Relaxed structures from a DFT study of Nb on Al's site in AlF3 (R-3c)

They can include metastable forms and reference structures, such as a clean host or a free molecule. Learned potentials proposed many of the starting structures, and made any amorphous part.

A periodic cell (Al15F48Nb, charge +2), relaxed in HSE06:
64
Lattice="-4.884 -8.4593 0 -9.768 0 0 -4.884 -2.8198 -8.323" pbc="T T T"
F -14.289 -9.886 -7.277
F -11.131 -8.154 -7.339
F -16.066 -8.06 -7.277
F -13.597 -7.434 -7.279
F -6.907 -5.565 -7.338
F -11.261 -3.202 -7.34
F -9.21 -9.847 -7.238
F -8.741 -7.374 -7.234
F -11.781 -5.661 -7.232
F -13.688 -4.018 -7.238
F -8.777 -3.885 -7.233
F -6.401 -3.056 -7.239
Al -14.65 -8.459 -6.241
Al -9.791 -8.335 -6.154
Al -12.087 -4.27 -6.154
Al -7.42 -4.314 -6.154
F -10.788 -9.528 -5.261
F -5.887 -4.581 -5.261
F -12.621 -2.808 -5.263
F -15.701 -9.483 -5.201
F -13.236 -8.857 -5.203
F -15.011 -7.035 -5.204
F -10.326 -6.984 -5.189
F -8.321 -5.453 -5.188
F -10.65 -4.482 -5.19
F -8.385 -8.759 -5.143
F -13.158 -5.274 -5.142
F -7.754 -2.883 -5.143
Al -14.65 -5.639 -4.163
Al -9.766 -5.64 -4.162
Al -12.208 -1.41 -4.162
Al -7.324 -1.41 -4.163
F -11.778 -8.396 -3.182
F -6.374 -6.005 -3.184
F -11.147 -2.52 -3.182
F -6.911 -8.471 -3.063
F -8.882 -6.798 -3.136
F -13.645 -6.698 -3.064
F -11.211 -5.827 -3.137
F -9.206 -4.295 -3.136
F -4.521 -4.244 -3.122
F -6.296 -2.422 -3.123
F -8.743 -1.751 -3.064
F -3.831 -1.796 -3.125
Al -12.113 -6.965 -2.171
Al -7.445 -7.009 -2.171
Al -9.74 -2.945 -2.171
Al -4.882 -2.82 -2.085
F -13.131 -8.223 -1.086
F -10.755 -7.394 -1.093
F -5.844 -7.262 -1.088
F -7.75 -5.618 -1.094
F -10.79 -3.905 -1.092
F -10.321 -1.432 -1.087
F -8.271 -8.077 -0.985
F -12.625 -5.714 -0.987
F -5.935 -3.845 -1.046
F -3.466 -3.219 -1.048
F -8.4 -3.125 -0.987
F -5.242 -1.393 -1.049
Al -12.208 -4.23 -0.001
Al -7.324 -4.23 -0.001
Nb -9.766 0 -0.002
Al -4.882 0 -0.001

A periodic cell (Al15F48Nb, charge +1, net moment 1 μB), relaxed in HSE06 with forces of up to 0.12 eV/Å left:
64
Lattice="-4.884 -8.4593 0 -9.768 0 0 -4.884 -2.8198 -8.323" pbc="T T T"
F -14.272 -9.884 -7.275
F -11.14 -8.152 -7.337
F -16.067 -8.073 -7.277
F -13.603 -7.427 -7.277
F -6.908 -5.584 -7.33
F -11.245 -3.19 -7.327
F -9.178 -9.814 -7.184
F -8.739 -7.361 -7.24
F -11.769 -5.671 -7.236
F -13.648 -4.018 -7.164
F -8.807 -3.901 -7.237
F -6.48 -3.058 -7.192
Al -14.649 -8.461 -6.243
Al -9.772 -8.377 -6.179
Al -12.123 -4.265 -6.173
Al -7.394 -4.272 -6.185
F -10.791 -9.535 -5.252
F -5.88 -4.582 -5.251
F -15.693 -9.49 -5.207
F -13.235 -8.849 -5.207
F -15.017 -7.04 -5.208
F -10.28 -7.003 -5.2
F -8.323 -5.4 -5.193
F -10.686 -4.507 -5.191
F -12.618 -2.805 -5.24
F -8.372 -8.748 -5.124
F -13.151 -5.293 -5.121
F -7.777 -2.88 -5.115
Al -14.65 -5.64 -4.163
Al -9.766 -5.64 -4.163
Al -12.208 -1.41 -4.163
Al -7.324 -1.41 -4.163
F -11.754 -8.399 -3.211
F -6.381 -5.986 -3.204
F -11.16 -2.532 -3.202
F -6.914 -8.474 -3.085
F -8.846 -6.772 -3.134
F -13.652 -6.698 -3.075
F -11.208 -5.879 -3.133
F -9.251 -4.276 -3.125
F -4.514 -4.24 -3.117
F -6.297 -2.43 -3.118
F -3.839 -1.789 -3.118
F -8.741 -1.744 -3.073
Al -7.409 -7.014 -2.152
Al -12.137 -7.007 -2.141
Al -9.759 -2.902 -2.146
Al -4.883 -2.818 -2.083
F -5.884 -7.262 -1.161
F -13.051 -8.221 -1.134
F -10.725 -7.379 -1.089
F -7.762 -5.609 -1.089
F -10.792 -3.918 -1.085
F -10.353 -1.465 -1.142
F -5.26 -1.395 -1.051
F -8.286 -8.09 -0.999
F -12.623 -5.695 -0.996
F -5.929 -3.852 -1.048
F -3.465 -3.206 -1.048
F -8.392 -3.127 -0.989
Al -12.208 -4.23 -0.001
Al -7.324 -4.23 -0.001
Nb -9.766 0 -0.001
Al -4.882 0 -0.001

A periodic cell (Al15F48Nb, net moment 2 μB), relaxed in HSE06 with forces of up to 0.20 eV/Å left:
64
Lattice="-4.884 -8.4593 0 -9.768 0 0 -4.884 -2.8198 -8.323" pbc="T T T"
F -14.267 -9.882 -7.272
F -16.072 -8.08 -7.272
F -11.153 -8.144 -7.327
F -13.61 -7.418 -7.273
F -6.904 -5.589 -7.328
F -11.242 -3.188 -7.329
F -8.739 -7.32 -7.237
F -11.734 -5.69 -7.237
F -8.825 -3.91 -7.237
F -9.138 -9.756 -7.144
F -13.645 -4.127 -7.144
F -6.517 -3.038 -7.147
Al -14.65 -8.46 -6.245
Al -9.755 -8.401 -6.199
Al -12.163 -4.268 -6.199
Al -7.38 -4.25 -6.2
F -15.69 -9.49 -5.211
F -10.794 -9.539 -5.244
F -13.236 -8.847 -5.213
F -15.019 -7.043 -5.211
F -10.256 -7.017 -5.2
F -8.327 -5.374 -5.199
F -5.873 -4.581 -5.246
F -10.714 -4.527 -5.199
F -12.629 -2.799 -5.245
F -8.363 -8.72 -5.087
F -13.134 -5.313 -5.086
F -7.796 -2.884 -5.088
Al -14.65 -5.639 -4.163
Al -9.766 -5.64 -4.163
Al -12.208 -1.41 -4.163
Al -7.324 -1.41 -4.163
F -11.736 -8.395 -3.237
F -6.397 -5.966 -3.239
F -11.168 -2.559 -3.238
F -6.902 -8.481 -3.08
F -8.817 -6.753 -3.127
F -13.658 -6.699 -3.079
F -11.205 -5.905 -3.127
F -9.276 -4.263 -3.126
F -4.512 -4.236 -3.114
F -6.296 -2.432 -3.112
F -3.841 -1.789 -3.114
F -8.738 -1.74 -3.081
Al -12.152 -7.029 -2.126
Al -7.369 -7.011 -2.126
Al -9.777 -2.879 -2.127
Al -4.882 -2.819 -2.08
F -13.014 -8.241 -1.179
F -5.887 -7.153 -1.181
F -10.393 -1.523 -1.182
F -10.706 -7.369 -1.089
F -7.797 -5.589 -1.089
F -10.793 -3.96 -1.089
F -5.921 -3.861 -1.053
F -3.459 -3.2 -1.054
F -5.265 -1.397 -1.053
F -8.29 -8.091 -0.996
F -12.627 -5.69 -0.997
F -8.379 -3.135 -0.998
Al -12.208 -4.23 -0.001
Al -7.324 -4.23 -0.001
Nb -9.765 0.001 0
Al -4.882 0 -0.001

A periodic cell (Al15F48Nb, charge -1, net moment 3 μB), relaxed in HSE06 with forces of up to 0.13 eV/Å left:
64
Lattice="-4.884 -8.4593 0 -9.768 0 0 -4.884 -2.8198 -8.323" pbc="T T T"
F -14.278 -9.887 -7.262
F -16.092 -8.085 -7.263
F -11.174 -8.144 -7.327
F -13.626 -7.417 -7.268
F -6.916 -5.597 -7.328
F -11.251 -3.188 -7.331
F -9.055 -9.67 -7.155
F -8.757 -7.263 -7.234
F -11.7 -5.719 -7.231
F -13.634 -4.255 -7.151
F -8.886 -3.944 -7.235
F -6.653 -2.999 -7.154
Al -14.663 -8.462 -6.249
Al -9.752 -8.415 -6.22
Al -12.196 -4.278 -6.22
Al -7.391 -4.231 -6.221
F -10.804 -9.55 -5.254
F -5.881 -4.576 -5.256
F -12.648 -2.795 -5.259
F -15.702 -9.485 -5.21
F -13.251 -8.85 -5.218
F -15.026 -7.044 -5.218
F -10.254 -7.027 -5.201
F -8.341 -5.359 -5.201
F -10.742 -4.538 -5.202
F -8.372 -8.701 -5.056
F -13.132 -5.324 -5.051
F -7.83 -2.894 -5.055
Al -9.78 -5.641 -4.165
Al -4.896 -5.641 -4.165
Al -7.338 -1.412 -4.165
Al -2.454 -1.412 -4.165
F -11.729 -8.389 -3.275
F -6.428 -5.959 -3.278
F -11.187 -2.582 -3.274
F -6.911 -8.487 -3.071
F -13.678 -6.706 -3.073
F -8.817 -6.745 -3.127
F -11.218 -5.924 -3.128
F -9.305 -4.256 -3.128
F -4.534 -4.238 -3.112
F -6.308 -2.432 -3.111
F -3.857 -1.798 -3.119
F -8.756 -1.733 -3.075
Al -12.168 -7.052 -2.109
Al -7.363 -7.005 -2.109
Al -9.808 -2.868 -2.11
Al -4.896 -2.821 -2.081
F -12.906 -8.285 -1.176
F -5.925 -7.028 -1.178
F -10.504 -1.613 -1.174
F -10.673 -7.338 -1.095
F -7.86 -5.564 -1.099
F -10.803 -4.02 -1.095
F -5.934 -3.866 -1.061
F -3.467 -3.197 -1.067
F -5.281 -1.395 -1.067
F -8.309 -8.095 -0.999
F -12.643 -5.686 -1.001
F -8.386 -3.138 -1.003
Al -7.338 -4.231 -0.003
Al -2.454 -4.231 -0.003
Al -4.896 -0.002 -0.003
Nb -0.012 -0.001 -0.004

A periodic cell (Al15F48Nb, charge +2), relaxed in DD-RSH-CAM with forces of up to 0.25 eV/Å left:
64
Lattice="-4.884 -8.4593 0 -9.768 0 0 -4.884 -2.8198 -8.323" pbc="T T T"
F -11.069 -8.059 -7.352
F -7.021 -5.559 -7.352
F -11.21 -3.304 -7.354
F -14.432 -9.883 -7.282
F -15.992 -7.938 -7.283
F -13.528 -7.56 -7.285
F -9.316 -9.838 -7.237
F -8.67 -7.468 -7.21
F -11.899 -5.677 -7.208
F -13.627 -3.93 -7.238
F -8.731 -3.776 -7.209
F -6.355 -3.152 -7.24
Al -14.65 -8.459 -6.242
Al -9.784 -8.336 -6.155
Al -12.093 -4.275 -6.156
Al -7.421 -4.307 -6.156
F -10.86 -9.441 -5.281
F -5.926 -4.686 -5.282
F -12.509 -2.79 -5.283
F -15.772 -9.358 -5.201
F -13.308 -8.981 -5.203
F -14.867 -7.035 -5.204
F -10.22 -6.993 -5.183
F -8.366 -5.355 -5.182
F -10.711 -4.569 -5.183
F -8.453 -8.858 -5.128
F -13.209 -5.164 -5.126
F -7.633 -2.893 -5.129
Al -14.65 -5.639 -4.162
Al -9.766 -5.64 -4.162
Al -12.208 -1.41 -4.162
Al -7.324 -1.41 -4.162
F -11.898 -8.386 -3.197
F -6.323 -6.114 -3.199
F -11.079 -2.421 -3.197
F -8.821 -6.71 -3.141
F -11.166 -5.924 -3.143
F -9.312 -4.286 -3.141
F -4.665 -4.243 -3.121
F -6.223 -2.298 -3.123
F -3.76 -1.921 -3.125
F -7.023 -8.489 -3.042
F -13.605 -6.592 -3.044
F -8.672 -1.839 -3.045
Al -12.112 -6.973 -2.169
Al -7.439 -7.004 -2.17
Al -9.747 -2.941 -2.169
Al -4.882 -2.82 -2.084
F -13.177 -8.127 -1.085
F -10.8 -7.503 -1.116
F -5.904 -7.35 -1.088
F -7.633 -5.603 -1.117
F -10.862 -3.811 -1.115
F -10.215 -1.441 -1.088
F -8.322 -7.974 -0.971
F -12.51 -5.72 -0.974
F -6.003 -3.72 -1.04
F -3.539 -3.341 -1.043
F -8.463 -3.221 -0.973
F -5.099 -1.396 -1.044
Nb -14.648 -8.46 -0.005
Al -12.208 -4.229 -0.001
Al -7.324 -4.23 -0.001
Al -4.882 0 -0.001

A periodic cell (Al15F48Nb, charge +1, net moment 1 μB), relaxed in DD-RSH-CAM:
64
Lattice="-4.884 -8.4593 0 -9.768 0 0 -4.884 -2.8198 -8.323" pbc="T T T"
F -14.412 -9.88 -7.279
F -11.08 -8.055 -7.344
F -15.994 -7.953 -7.282
F -13.536 -7.549 -7.284
F -7.023 -5.579 -7.339
F -11.199 -3.292 -7.344
F -9.291 -9.816 -7.169
F -8.667 -7.454 -7.217
F -11.888 -5.683 -7.217
F -13.599 -3.926 -7.152
F -8.764 -3.794 -7.213
F -6.422 -3.152 -7.177
Al -14.649 -8.46 -6.243
Al -9.769 -8.377 -6.176
Al -12.128 -4.267 -6.173
Al -7.396 -4.271 -6.18
F -10.863 -9.443 -5.269
F -5.926 -4.689 -5.264
F -12.501 -2.791 -5.255
F -15.762 -9.366 -5.206
F -13.307 -8.97 -5.206
F -14.876 -7.041 -5.208
F -10.174 -7.01 -5.192
F -8.371 -5.307 -5.184
F -10.745 -4.598 -5.188
F -8.437 -8.846 -5.11
F -13.203 -5.187 -5.106
F -7.661 -2.886 -5.102
Al -14.65 -5.64 -4.163
Al -9.766 -5.64 -4.163
Al -12.208 -1.41 -4.163
Al -7.324 -1.41 -4.163
F -11.871 -8.393 -3.223
F -6.329 -6.093 -3.22
F -11.095 -2.433 -3.215
F -7.031 -8.488 -3.07
F -8.787 -6.681 -3.137
F -13.606 -6.59 -3.061
F -11.16 -5.972 -3.141
F -9.357 -4.27 -3.133
F -4.656 -4.238 -3.118
F -6.225 -2.309 -3.119
F -3.77 -1.913 -3.12
F -8.668 -1.837 -3.056
Al -7.403 -7.012 -2.152
Al -12.135 -7.007 -2.146
Al -9.763 -2.902 -2.149
Al -4.883 -2.819 -2.082
F -5.932 -7.354 -1.174
F -10.24 -1.463 -1.157
F -13.11 -8.127 -1.149
F -10.768 -7.485 -1.113
F -7.644 -5.596 -1.109
F -10.864 -3.826 -1.109
F -8.332 -7.987 -0.982
F -12.508 -5.7 -0.986
F -5.995 -3.73 -1.042
F -3.538 -3.326 -1.043
F -8.452 -3.225 -0.981
F -5.119 -1.399 -1.046
Al -12.208 -4.23 -0.001
Al -7.324 -4.23 -0.001
Nb -9.767 0 0
Al -4.882 0 -0.001

A periodic cell (Al15F48Nb, net moment 2 μB), relaxed in DD-RSH-CAM with forces of up to 0.17 eV/Å left:
64
Lattice="-4.884 -8.4593 0 -9.768 0 0 -4.884 -2.8198 -8.323" pbc="T T T"
F -11.201 -3.288 -7.351
F -14.408 -9.879 -7.276
F -11.087 -8.057 -7.348
F -16.001 -7.961 -7.276
F -13.543 -7.54 -7.278
F -7.014 -5.576 -7.347
F -8.669 -7.403 -7.209
F -11.84 -5.71 -7.207
F -8.791 -3.809 -7.206
F -9.231 -9.763 -7.117
F -13.604 -4.042 -7.117
F -6.464 -3.116 -7.119
Al -14.649 -8.46 -6.244
Al -9.756 -8.399 -6.191
Al -12.16 -4.269 -6.191
Al -7.382 -4.251 -6.19
F -10.867 -9.447 -5.26
F -5.919 -4.69 -5.26
F -12.512 -2.783 -5.26
F -15.76 -9.367 -5.211
F -13.307 -8.969 -5.214
F -14.878 -7.043 -5.213
F -10.167 -7.016 -5.195
F -8.371 -5.298 -5.193
F -10.757 -4.602 -5.194
F -8.43 -8.808 -5.064
F -13.177 -5.211 -5.062
F -7.689 -2.898 -5.063
Al -14.65 -5.64 -4.163
Al -9.766 -5.639 -4.162
Al -12.208 -1.41 -4.163
Al -7.324 -1.41 -4.163
F -11.842 -8.381 -3.262
F -6.355 -6.068 -3.264
F -11.102 -2.472 -3.262
F -7.02 -8.496 -3.065
F -8.774 -6.677 -3.131
F -13.613 -6.589 -3.065
F -11.16 -5.981 -3.132
F -9.364 -4.262 -3.13
F -4.654 -4.236 -3.113
F -6.224 -2.31 -3.112
F -3.772 -1.913 -3.115
F -8.665 -1.832 -3.065
Al -12.15 -7.028 -2.135
Al -7.371 -7.01 -2.134
Al -9.775 -2.88 -2.134
Al -4.882 -2.82 -2.081
F -13.068 -8.163 -1.206
F -5.927 -7.237 -1.208
F -10.301 -1.516 -1.208
F -10.741 -7.47 -1.119
F -7.692 -5.569 -1.119
F -10.862 -3.877 -1.117
F -8.33 -7.991 -0.974
F -12.517 -5.704 -0.978
F -5.988 -3.739 -1.047
F -3.531 -3.318 -1.049
F -8.444 -3.222 -0.977
F -5.124 -1.4 -1.049
Al -12.208 -4.23 -0.001
Al -7.324 -4.23 -0.001
Nb -9.766 -0.002 -0.004
Al -4.882 0 -0.001

A periodic cell (Al15F48Nb, charge -1, net moment 3 μB), relaxed in DD-RSH-CAM with forces of up to 0.10 eV/Å left:
64
Lattice="-4.884 -8.4593 0 -9.768 0 0 -4.884 -2.8198 -8.323" pbc="T T T"
F -11.104 -8.066 -7.355
F -7.02 -5.576 -7.354
F -11.219 -3.287 -7.359
F -14.416 -9.885 -7.267
F -16.023 -7.969 -7.267
F -13.56 -7.535 -7.273
F -8.688 -7.341 -7.201
F -11.801 -5.74 -7.196
F -8.856 -3.845 -7.198
F -9.135 -9.694 -7.1
F -13.614 -4.172 -7.097
F -6.592 -3.058 -7.1
Al -14.663 -8.461 -6.247
Al -9.756 -8.412 -6.206
Al -12.192 -4.277 -6.206
Al -7.393 -4.235 -6.205
F -10.875 -9.457 -5.264
F -5.929 -4.685 -5.264
F -12.53 -2.782 -5.267
F -15.773 -9.364 -5.213
F -13.321 -8.971 -5.22
F -14.888 -7.044 -5.22
F -10.178 -7.022 -5.199
F -8.384 -5.296 -5.198
F -10.775 -4.605 -5.199
F -8.44 -8.777 -5.022
F -13.165 -5.227 -5.017
F -7.733 -2.914 -5.02
Al -9.78 -5.641 -4.165
Al -4.896 -5.641 -4.165
Al -7.338 -1.412 -4.165
Al -2.454 -1.412 -4.165
F -11.826 -8.369 -3.31
F -6.394 -6.055 -3.312
F -11.119 -2.506 -3.308
F -7.029 -8.501 -3.062
F -8.784 -6.678 -3.13
F -13.63 -6.598 -3.066
F -11.175 -5.986 -3.132
F -9.381 -4.261 -3.131
F -4.671 -4.239 -3.109
F -6.238 -2.312 -3.11
F -3.787 -1.918 -3.116
F -8.684 -1.826 -3.066
Al -12.166 -7.048 -2.124
Al -7.368 -7.006 -2.124
Al -9.804 -2.87 -2.123
Al -4.896 -2.821 -2.082
F -12.967 -8.225 -1.23
F -5.946 -7.111 -1.233
F -10.424 -1.589 -1.23
F -10.704 -7.437 -1.132
F -7.758 -5.542 -1.133
F -10.871 -3.942 -1.129
F -5.999 -3.747 -1.056
F -3.537 -3.314 -1.062
F -5.143 -1.398 -1.063
F -8.34 -7.996 -0.97
F -12.539 -5.706 -0.975
F -8.455 -3.217 -0.975
Al -7.338 -4.231 -0.003
Al -2.454 -4.231 -0.003
Al -4.896 -0.002 -0.003
Nb -0.011 -0.004 -0.002

A periodic cell (Al15F48Nb, charge -2, net moment 2 μB), relaxed in HSE06 with forces of up to 0.26 eV/Å left:
64
Lattice="-4.884 -8.4593 0 -9.768 0 0 -4.884 -2.8198 -8.323" pbc="T T T"
F -14.28 -9.901 -7.299
F -16.1 -8.097 -7.26
F -13.665 -7.428 -7.264
F -11.817 -5.685 -7.279
F -6.941 -5.618 -7.32
F -13.693 -3.997 -7.267
F -11.258 -3.178 -7.301
F -11.222 -8.081 -7.207
F -8.743 -7.34 -7.237
F -8.882 -3.946 -7.235
F -6.566 -3.069 -7.153
F -9.157 -9.811 -7.038
Al -14.683 -8.497 -6.252
Al -12.3 -4.257 -6.281
Al -9.765 -8.442 -6.21
Al -7.395 -4.242 -6.228
F -15.714 -9.577 -5.267
F -10.834 -9.562 -5.228
F -13.273 -8.865 -5.213
F -15.074 -7.095 -5.207
F -10.214 -7.057 -5.177
F -8.358 -5.351 -5.223
F -13.262 -5.313 -5.179
F -10.818 -4.62 -5.219
F -5.948 -4.62 -5.208
F -12.675 -2.84 -5.213
F -8.389 -8.746 -5.08
F -7.845 -2.884 -5.094
Al -2.479 -1.452 -4.179
Al -7.347 -1.425 -4.163
Al -9.733 -5.675 -4.131
Al -4.929 -5.678 -4.146
F -11.716 -8.429 -3.254
F -6.918 -8.548 -3.203
F -13.569 -6.705 -3.208
F -6.338 -6.04 -3.164
F -11.204 -2.578 -3.223
F -8.739 -6.7 -3.098
F -11.18 -5.949 -3.135
F -9.333 -4.221 -3.148
F -4.523 -4.248 -3.128
F -6.333 -2.479 -3.133
F -3.891 -1.824 -3.107
F -8.758 -1.735 -3.087
Al -12.163 -7.046 -2.139
Al -4.925 -2.856 -2.077
Al -9.802 -2.842 -2.096
Al -7.105 -7.222 -1.874
F -13.047 -8.212 -1.248
F -8.488 -8.252 -1.094
F -10.752 -7.407 -1.079
F -12.446 -5.645 -1.056
F -10.788 -3.934 -1.053
F -5.979 -3.843 -1.054
F -10.398 -1.545 -1.131
F -7.784 -5.655 -1.009
F -8.391 -3.191 -1.029
F -3.496 -3.215 -1.049
F -5.383 -1.472 -1.032
F -4.974 -6.158 -0.91
Nb -5.176 -8.084 -0.3
Al -7.353 -4.275 -0.004
Al -2.457 -4.241 -0.004
Al -4.944 -0.047 -0.013

A periodic cell (Al15F48Nb, charge -2, net moment 2 μB), relaxed in DD-RSH-CAM with forces of up to 0.13 eV/Å left:
64
Lattice="-4.884 -8.4593 0 -9.768 0 0 -4.884 -2.8198 -8.323" pbc="T T T"
F -14.414 -9.899 -7.294
F -16.032 -7.989 -7.27
F -13.596 -7.543 -7.264
F -11.926 -5.697 -7.273
F -7.056 -5.618 -7.339
F -13.625 -3.908 -7.256
F -11.198 -3.288 -7.306
F -11.159 -7.997 -7.218
F -8.678 -7.439 -7.207
F -8.814 -3.832 -7.238
F -6.474 -3.163 -7.135
F -9.291 -9.829 -6.993
Al -14.685 -8.494 -6.252
Al -12.289 -4.261 -6.272
Al -9.775 -8.434 -6.192
Al -7.391 -4.247 -6.23
F -15.785 -9.454 -5.26
F -10.902 -9.462 -5.228
F -13.342 -8.979 -5.21
F -14.949 -7.093 -5.213
F -10.131 -7.053 -5.168
F -8.429 -5.258 -5.238
F -13.317 -5.213 -5.174
F -10.871 -4.7 -5.21
F -6.007 -4.734 -5.215
F -12.556 -2.83 -5.222
F -8.458 -8.841 -5.062
F -7.725 -2.893 -5.086
Al -4.928 -5.679 -4.151
Al -7.348 -1.425 -4.162
Al -2.483 -1.447 -4.172
Al -9.739 -5.669 -4.134
F -11.823 -8.412 -3.279
F -7.06 -8.538 -3.185
F -13.52 -6.592 -3.207
F -6.284 -6.142 -3.181
F -9.436 -4.219 -3.159
F -11.139 -2.467 -3.232
F -8.694 -6.608 -3.117
F -11.125 -6.032 -3.118
F -4.653 -4.248 -3.139
F -6.267 -2.366 -3.122
F -3.824 -1.939 -3.098
F -8.692 -1.836 -3.081
Al -12.175 -7.044 -2.146
Al -9.8 -2.851 -2.1
Al -4.925 -2.87 -2.076
Al -7.119 -7.217 -1.892
F -13.114 -8.172 -1.32
F -8.537 -8.097 -1.08
F -10.832 -7.526 -1.083
F -10.875 -3.846 -1.081
F -6.033 -3.762 -1.056
F -10.26 -1.533 -1.143
F -12.367 -5.677 -1.03
F -7.679 -5.654 -1.02
F -8.454 -3.305 -1.022
F -3.562 -3.339 -1.047
F -5.235 -1.478 -1.027
F -4.935 -6.149 -0.888
Nb -5.164 -8.076 -0.3
Al -7.344 -4.285 -0.004
Al -2.469 -4.257 -0.008
Al -4.941 -0.042 -0.015

A periodic cell (Al15F48Nb, charge -1, atomic moments summing to 2.5 μB), relaxed in r2SCAN with forces of up to 0.12 eV/Å left:
64
Lattice="-4.884 -8.4593 0 -9.768 0 0 -4.884 -2.8198 -8.323" pbc="T T T"
F -14.275 -9.89 -7.262
F -11.172 -8.161 -7.338
F -16.095 -8.084 -7.263
F -13.624 -7.412 -7.268
F -6.9 -5.588 -7.34
F -11.263 -3.179 -7.337
F -8.758 -7.261 -7.223
F -11.697 -5.713 -7.226
F -8.882 -3.949 -7.232
F -9.027 -9.677 -7.133
F -13.652 -4.275 -7.129
F -6.663 -2.972 -7.136
Al -14.664 -8.461 -6.249
Al -9.755 -8.417 -6.215
Al -12.196 -4.273 -6.213
Al -7.386 -4.234 -6.217
F -10.8 -9.561 -5.252
F -5.871 -4.566 -5.257
F -12.664 -2.792 -5.257
F -15.705 -9.493 -5.219
F -13.246 -8.848 -5.223
F -15.034 -7.04 -5.223
F -10.284 -7.021 -5.208
F -8.333 -5.388 -5.211
F -10.721 -4.514 -5.209
F -8.381 -8.68 -5.037
F -13.105 -5.328 -5.029
F -7.843 -2.912 -5.038
Al -9.779 -5.641 -4.164
Al -4.895 -5.641 -4.165
Al -7.338 -1.411 -4.165
Al -2.453 -1.412 -4.165
F -11.716 -8.37 -3.291
F -6.454 -5.955 -3.301
F -11.178 -2.604 -3.292
F -6.895 -8.491 -3.072
F -8.838 -6.769 -3.12
F -13.688 -6.717 -3.073
F -11.226 -5.895 -3.118
F -9.275 -4.262 -3.121
F -4.525 -4.242 -3.107
F -6.313 -2.435 -3.107
F -3.854 -1.791 -3.111
F -8.759 -1.722 -3.078
Al -12.174 -7.05 -2.112
Al -7.363 -7.01 -2.116
Al -9.804 -2.865 -2.115
Al -4.896 -2.821 -2.08
F -12.898 -8.311 -1.194
F -5.907 -7.008 -1.2
F -10.533 -1.606 -1.197
F -10.678 -7.335 -1.098
F -7.862 -5.57 -1.104
F -10.801 -4.022 -1.107
F -5.935 -3.871 -1.063
F -3.464 -3.199 -1.066
F -5.284 -1.393 -1.068
F -8.297 -8.103 -0.993
F -12.659 -5.695 -0.989
F -8.388 -3.122 -0.991
Nb -4.897 -8.458 -0.006
Al -7.337 -4.232 -0.004
Al -2.454 -4.232 -0.003
Al -4.896 -0.002 -0.003
